Computed values

manganese titanium oxide Mn7Ti2O18 (space group #12) by r2SCAN+U (remark: the magnetic order is undecided) → net spin moment 0.6 Bohr magnetons per atom
intermetallic PtHg2(101) surface (space group #123) by GGA-PBEsol → vacuum work function 4.6 eV
zircon-type O4SiZr, start: r²SCAN by GW (G0W0 from r2SCAN) → calculated band gap E_g 7.3 eV; vs experiment: band gap = 6.5 eV (body-centred tetragonal, approximate)
CaTiO3 (space group R3c) by r²SCAN → electronic dielectric constant 5.22, min. optical phonon freq. (Γ point) 107 cm⁻¹, top of the phonon spectrum at Γ with the LO–TO correction applied 832 cm⁻¹, average frequency ω_avg of the polar lattice vibrations 169 cm⁻¹; vs experiment: CaTiO3 (Pnma): electronic permittivity = 5.7 (single crystal, infrared reflectivity fit)